DFT results

* alpha-cristobalite germania: r2SCAN meta-GGA (remark: doubtful: it includes the strain energy of another functional's geometry) formation energy from the elements -1.71 eV/atom; vs measured: GeO2 (phase not stated): formation enthalpy = -537.5 kJ/mol (298 K)
* TiTaGe$_2$Si$_2$ (C2, No. 5): DFT-LDA (remark: doubtful: it includes the strain energy of another functional's geometry) formation energy from the elements -0.49 eV/atom
* Mg$_4$GeSiO$_8$ (P3m1, No. 156): SevenNet-l3i5 (machine-learned potential) formation energy from the elements -2.52 eV/atom
* Hf3Ti3C4 (P3m1): DFT (PBE) (remark: doubtful: it includes the strain energy of another functional's geometry) formation energy from the elements -0.73 eV/atom
* B2NP (R3m): DFT (PBEsol) formation energy from the elements -0.35 eV/atom
* MgCd7O8 (P3m1): DFT (PBEsol) formation energy from the elements -1.20 eV/atom
* potassium lithium bismuth oxide KLiBi$_2$O$_6$ (R3m, No. 160): r2SCAN meta-GGA formation energy from the elements -0.96 eV/atom
* ScInN2 (R-3m): DFT-LDA formation energy from the elements -1.12 eV/atom
* RhCu intermetallic (Cmmm, No. 65): MACE-MPA-0 (machine-learned potential) formation energy from the elements 0.14 eV/atom
* NbCo$_2$Ti intermetallic (P4/mmm, No. 123): PET-OMat-S (machine-learned potential) formation energy from the elements -0.26 eV/atom
* cubic SrTaO$_3$: optB88-vdW formation energy from the elements -3.38 eV/atom
* SbFeNAs (R3m, No. 160): PBE+D3(BJ) (remark: doubtful) formation energy from the elements 0.25 eV/atom
* AlBNAs (Pmm2, No. 25): DFT (PBEsol) formation energy from the elements -0.27 eV/atom
* AlB3N3As (Pmm2): MACE-MPA-0 (machine-learned potential) (remark: doubtful: it includes the strain energy of another functional's geometry) formation energy from the elements -0.41 eV/atom
* LaLi$_2$Al$_3$ intermetallic (P6/mmm, No. 191): MACE-MPA-0 (machine-learned potential) formation energy from the elements -0.31 eV/atom
* HfTiO4 (R-3m): DFT (PBEsol) formation energy from the elements -3.21 eV/atom; vs measured: HfTiO4 (orthorhombic alpha-PbO2 type, disordered, Pbcn): formation enthalpy = -2034 kJ/mol (powder, 298 K, oxide-melt solution calorimetry with tabulated oxide enthalpies)
* V2TiC3 (P-3m1): PET-MAD-S 1.6 (machine-learned potential) formation energy from the elements -0.75 eV/atom
* ordered InP$_{0.4}$Sb$_{0.6}$ (I$\bar{4}$m2, No. 119): DFT (PBE) formation energy from the elements -0.12 eV/atom
* ZrSiGe$_2$ (P3m1, No. 156): DFT (PBE) (remark: doubtful: it includes the strain energy of another functional's geometry) formation energy from the elements 0.30 eV/atom
* NiRh$_2$ intermetallic (Immm, No. 71): r2SCAN meta-GGA (remark: doubtful: it includes the strain energy of another functional's geometry) formation energy from the elements 0.05 eV/atom
* ZnHgSSe (R3m, No. 160): MACE-MPA-0 (machine-learned potential) formation energy from the elements -0.45 eV/atom
* Al$_8$C$_3$Sn$_3$ (C2/m, No. 12): r2SCAN meta-GGA (remark: doubtful: it includes the strain energy of another functional's geometry) formation energy from the elements 0.21 eV/atom
* Zr$_6$Au$_2$Cu intermetallic (C2/m, No. 12): DFT (PBE) formation energy from the elements -0.33 eV/atom
* ordered Ge$_{2.5}$Si$_{0.5}$N$_4$ (I$\bar{4}$, No. 82): DFT (PBE) (remark: doubtful: it includes the strain energy of another functional's geometry) formation energy from the elements -0.10 eV/atom
* orthorhombic Fe6 Ge6 Ho1 (Cmcm): DFT (PBE) formation energy from the elements -0.28 eV/atom
* Hf$_2$ZrSiO$_8$ (I$\bar{4}$2m, No. 121): DFT (PBE) (remark: doubtful: it includes the strain energy of another functional's geometry) formation energy from the elements -3.32 eV/atom
* ZrNbW2N4 (Pmm2): PET-OMat-S (machine-learned potential) formation energy from the elements -0.76 eV/atom
* Ge$_2$Sb$_2$Se$_5$ (Cm, No. 8): WC formation energy from the elements -0.25 eV/atom
* ordered In$_{0.2}$Ga$_{0.8}$Sb (Cm, No. 8): PET-OMat-S (machine-learned potential) formation energy from the elements -0.13 eV/atom
* RuCo intermetallic (P3m1, No. 156): DFT (PBE) (remark: doubtful: it includes the strain energy of another functional's geometry) formation energy from the elements 0.15 eV/atom
* Au$_2$BiSbS$_4$ (Cc, No. 9): DFT (PBEsol) (remark: doubtful: it includes the strain energy of another functional's geometry) formation energy from the elements -0.12 eV/atom
* alpha-quartz silica (P3$_1$21, No. 152): SevenNet-l3i5 (machine-learned potential) formation energy from the elements -2.79 eV/atom; vs measured: formation enthalpy = -910.9 kJ/mol, or -3.147 eV/atom (low quartz (α-quartz), 298 K)